Within PBEsol+D3(BJ), GaScO3 (R32, rhombohedral) (remark: doubtful) is found to have a hole mass (harmonic mean over directions) of 1.414 m_e.
Within optB88-vdW, Zr3CN2 (C2/m) is found to have a density of states within about 0.4 eV of the Fermi level of 0.280 states/eV per atom and an energy relative to the C2/m order with 50% unlike pairs of -2.785 meV/atom.
Within SevenNet-l3i5+D3(BJ) (machine-learned potential), cubic scandium sesquioxide is found to have a volume of 12.0 Å³/atom. Measurements on it find a volume of 11.89 Å³/atom (296 K, diffraction).
Within r²SCAN+rVV10, titanium disulphide (P-3m1, trigonal) is found to have a volume of 19.3 Å³/atom. When it is measured, the volume is 19.14 Å³/atom (diffraction).
A sheet of B2PN (+3% biaxial strain in its plane) was studied in AM05 (remark: without LO-TO splitting), where its highest zone-center phonon equals 1144 cm-1.
Within r2SCAN meta-GGA, anatase titanium(IV) oxide ((001) plane strained biaxially by +3%, remaining dimensions unchanged) (remark: without LO-TO splitting) is found to have a highest zone-center phonon of 558 cm-1. Experimentally, unstrained TiO2 (anatase, I41/amd) has a highest zone-centre phonon of 639 cm⁻¹ (powder, Raman).
AlYSc3N5 (R3m, rhombohedral) was studied in r²SCAN+rVV10, where its formation energy equals -1.96 eV/atom.
TiV2NbO8 (Immm) was studied in DFT-LDA, where its magnetic moment equals 0.24 μB/atom.
Within r2SCAN meta-GGA, Co2InSb (Fm-3m) (at 4 GPa) is found to have a magnetic moment of 0.47 μB/atom.
Within PBE+U, Rb2AgFeF6 (I4/mmm) is found to have a lattice constant a of 6.239 Å and a lattice constant c of 8.806 Å.
Within DFT (PBE), VNa2O3 (Cmc21, orthorhombic) (keeping the Na2SiO3 lattice) is found to have a largest spin moment on one atom of 1.065 μB.
Within PW91, Sn2GeSi (Pmm2, orthorhombic) is found to have a volume of 29.3 Å³/atom.
Zn2CdMgO4 (C2, monoclinic) (ordered C2 structure) was studied in r2SCAN meta-GGA, where its electron effective mass equals 0.24 m_e.
Within DFT (PBE), beta-lanthanum metal is found to have a bulk modulus of 27 GPa. As measured, La (Fm-3m) has a bulk modulus of 24.8 GPa (fcc).
Pd5ZnSe (P4/mmm) (on the lattice of Pd5CdSe) was studied in MACE-MPA-0 (machine-learned potential) (remark: without LO-TO splitting), where its highest zone-center phonon equals 160 cm-1.
cubic calcium ruthenium trioxide was studied in PET-OMat-S (machine-learned potential) (remark: not the ground state), where its volume equals 12.0 Å³/atom. In the lab, CaRuO3 (Pnma) shows a volume of 11.29 Å³/atom (diffraction).